Calculated properties

Task: estimate the DFT (PBEsol) result for VNi6Ge6 in P6/mmm.
Answer: computed E$_g$ 0.00 eV

Task: estimate the HISS result for hexagonal titanium(IV) carbide in No. 187 (same cell size and shape as WC).
Answer: computed E$_g$ 0.00 eV

Task: estimate the HSE06+D3(BJ) result for Aurivillius-phase BBN.
Answer: computed E$_g$ 2.84 eV
As measured, it has a band gap of 3.3 eV (powder, UV-visible absorption edge).

Q: What does hybrid DFT (HSE06) give for monoclinic PdCdCu$_3$ in No. 15?
A: The computed E$_g$ is 0.00 eV.

Q: What does hybrid DFT (HSE06) give for tetragonal BaCaNi$_2$Si$_2$ in No. 99?
A: The computed E$_g$ is 0.00 eV.

Task: estimate the SCAN0 result for tetragonal ZrSnS$_4$ in No. 115 (-1% uniaxial deformation along [001]).
Answer: computed E$_g$ 2.70 eV

Q: What does TPSS give for orthorhombic lanthanum yttriate in No. 74?
A: The computed E$_g$ is 3.92 eV.

Task: estimate the hybrid DFT (HSE06) result for rhombohedral CoSc$_2$O in No. 166 (-3% uniaxial deformation along [0001]).
Answer: computed E$_g$ 0.00 eV

Task: estimate the DFT (LDA) result for orthorhombic C$_{10}$H$_6$N$_4$O$_4$ in No. 69 (at 1.5 gigapascals).
Answer: computed E$_g$ 1.52 eV

Q: What does hybrid DFT (HSE06) give for monoclinic K$_3$MgZn$_2$P$_3$O$_{12}$ in No. 5 (same cell size and shape as K$_3$MgZn$_2$As$_3$O$_{12}$)?
A: The computed E$_g$ is 5.84 eV.

Task: estimate the HSEsol result for AgAuNiSn in P3m1 (at 5 GPa).
Answer: computed E$_g$ 0.00 eV

Task: estimate the vdW-DF3-opt2 result for orthorhombic BaCuSO in No. 47.
Answer: computed E$_g$ 0.00 eV

Q: What does AM05 give for AuAgBr6 in P312?
A: The computed E$_g$ is 0.00 eV.

Q: What does hybrid DFT (HSE06) give for orthorhombic WMoO$_5$ in No. 38 (at 2 gigapascals)?
A: The computed E$_g$ is 0.00 eV.

Task: estimate the DD-r²SCANH result for orthorhombic CsPbBr3 in Pnma.
Answer: computed E$_g$ 4.66 eV

Task: estimate the PBEsol+DMFT result for trigonal V$_2$Sn$_3$S$_3$Se$_7$ in No. 156.
Answer: computed E$_g$ 0.00 eV